DFT results

Experimentally, SrSiO3 (C2/c) has a volume of 14.92 Å³/atom (293 K, diffraction).
Task: estimate the PET-OMAD-S (machine-learned potential) result for pseudowollastonite-type SrSiO₃.
Answer: cell volume per atom 14.8 Å3/atom

Task: estimate the r2SCAN result for Hf2V3NbN6 (P-6m2).
Answer: cell volume per atom 9.9 Å3/atom

Q: What does PBEsol give for Al₃As₂Sb (Imm2, no. 44)?
A: The cell volume per atom is 24.8 Å3/atom.

Q: What does r2SCAN give for YTiB4 (P6/mmm)?
A: The cell volume per atom is 10.2 Å3/atom.

Task: estimate the PET-MAD-S 1.6 (machine-learned potential) result for In₂S₂Se (Immm, no. 71).
Answer: cell volume per atom 24.6 Å3/atom

Task: estimate the SevenNet-0 (machine-learned potential) result for TiSn₂O₆ (P-31m, no. 162).
Answer: cell volume per atom 11.7 Å3/atom

Q: What does LDA give for InAl3As2Sb2 (R3m) (-3% biaxial strain in the (0001) plane)?
A: The cell volume per atom is 25.5 Å3/atom.

Task: estimate the PET-MAD-S 1.6 (machine-learned potential) result for TaNb2V2 (Cm).
Answer: cell volume per atom 16.4 Å3/atom

Q: What does PBEsol give for ordered CuS₀.₂₅Se₀.₂₅Te₀.₅ (P3m1, no. 156)?
A: The cell volume per atom is 20.9 Å3/atom.

Task: estimate the SOGGA11 result for Bi4AsPSe3S (Cm).
Answer: cell volume per atom 24.4 Å3/atom

Q: What does PET-OMat-S (machine-learned potential) give for Pb₃SnSe₄ (P4/mmm, no. 123)?
A: The cell volume per atom is 29.5 Å3/atom.

Task: estimate the PBEsol result for LaHS₂ (P2₁/m, no. 11) (-3% [100] uniaxial strain).
Answer: cell volume per atom 21.3 Å3/atom

Q: What does LDA give for TiMoPtNi (Pmmm, no. 47)?
A: The cell volume per atom is 13.5 Å3/atom.

Task: estimate the LDA result for MnSeF (P3m1).
Answer: cell volume per atom 16.3 Å3/atom

Task: estimate the PET-OMat-S (machine-learned potential) result for Zr2CrPt (Cmmm).
Answer: cell volume per atom 17.7 Å3/atom

Task: estimate the r²SCAN+rVV10+SOC result for Li₂ZrI₆ (R-3, no. 148).
Answer: cell volume per atom 34.0 Å3/atom

Measurements on Nb (Im-3m) find a volume of 18.07 Å³/atom (diffraction).
Q: What does r2SCAN give for Nb (Fd-3m, no. 227)?
A: The cell volume per atom is 18.7 Å3/atom.

Q: What does r2SCAN give for ordered Fe₃Sn₀.₅Ge₀.₅ (P4/mmm, no. 123)?
A: The cell volume per atom is 13.2 Å3/atom.

Task: estimate the GAM result for ordered HgS₀.₂₅Se₀.₅Te₀.₂₅ (P-4m2, no. 115).
Answer: cell volume per atom 33.2 Å3/atom

Task: estimate the BEEF-vdW result for La₂YF₃At₆ (Cm, no. 8).
Answer: cell volume per atom 35.0 Å3/atom

Q: What does r2SCAN give for Hg5SeTe4 (I-4m2)?
A: The cell volume per atom is 34.3 Å3/atom.

Task: estimate the PBEsol result for CdAg2SnTe4 (I-42m).
Answer: cell volume per atom 32.8 Å3/atom

Task: estimate the SevenNet-l3i5 (machine-learned potential) result for YAgSe₂ (C2/m, no. 12) (+1% biaxial strain parallel to (010)).
Answer: cell volume per atom 26.7 Å3/atom

Q: What does r2SCAN give for ZnAlNO (Pmc2₁, no. 26)?
A: The cell volume per atom is 11.0 Å3/atom.